[MS0] MoCo₂Al in Fm-3m, spins parallel: calculated Eg = 0.00 eV
[HSE06 hybrid DFT] Mg₄CoCu₃ in P4/mmm (remark: without LO-TO splitting): highest phonon wavenumber at q = 0 (without LO–TO splitting) = 282 cm^-1
[BLYP] PdNiGe₂ in P2₁/m, -1.2% uniaxial strain along [001]: DOS within ~0.2 eV of EF = 0.333 states/eV per atom
[HSE06 hybrid DFT] InGa₂Al₃As₆ in P3m1, +1.6% uniaxial strain along [11-20], other dimensions held: calculated Eg = 1.26 eV
[r2SCAN meta-GGA] Cu₃TeS₃F in R3m: C13 = 46.84 GPa, C33 = 104.8 GPa, C44 = 12.43 GPa, VRH Poisson's ratio = 0.364, polycrystalline longitudinal elastic wave velocity vl = 4.409 km/s, speed of sound (shear waves, polycrystal) = 2.036 km/s
[DFT (PBEsol)] wurtzite ZnSe in P63mc: cell volume per atom = 22.4 Å^3/atom [expt.: volume 22.39 Å³/atom (diffraction)]
[DFT (PBEsol)] CsCl-type MnRh, spins up-up-down: net magnetization = 0.68 μB/atom
[r2SCAN meta-GGA] YbCu₂ in Fd-3m, on the lattice of YbPt2 (remark: 4f moments left out): net magnetization = 0.00 μB/atom
[HSE06+D3] TiZr₃S₄Se₄ in P3m1, +0.5% uniaxial strain along [1-100]: calculated Eg = 0.92 eV
[r2SCAN meta-GGA] Sr₂Ti₂O₅ in Pmmm, on the lattice of Ba2Ti2O5 (remark: doubtful): net magnetization = 0.08 μB/atom
[r2SCAN meta-GGA] Na2ScFeO4 in P2/m: largest local magnetic moment (spin contribution) = 4.103 Bohr magnetons
[vdW-DF2] Mn3FePd4 in P2/m, -0.5% biaxial strain in the (001) plane: DOS within ~0.2 eV of EF = 0.703 states/eV per atom, electron spin polarization in an energy window around EF = -54.23 %, largest local magnetic moment (spin contribution) = 3.722 Bohr magnetons
[r2SCAN meta-GGA] cubic ZnO₂, +3% uniaxial strain along [110]: spectral reflectance at 589 nm = 11.14 %, index of refraction n for 589 nm light = 2.002, optical constant k at λ = 589 nm = 0.000, index of refraction n for 193 nm light = 2.436, optical constant k at λ = 193 nm = 0.341
[DFT (PBEsol)] Na₄HgP₂ in R-3m (remark: doubtful): static dielectric constant κ = 9.8
[HSE12] SrCaTi₄O₁₀ in P1, -1% biaxial strain in the (100) plane: calculated min. direct gap = 5.235 eV
[WC] PtPdHgIn in Pmmm: DOS within ~0.2 eV of EF = 0.450 states/eV per atom, Fermi velocity averaged over the Fermi surface = 6.584 10⁵ m/s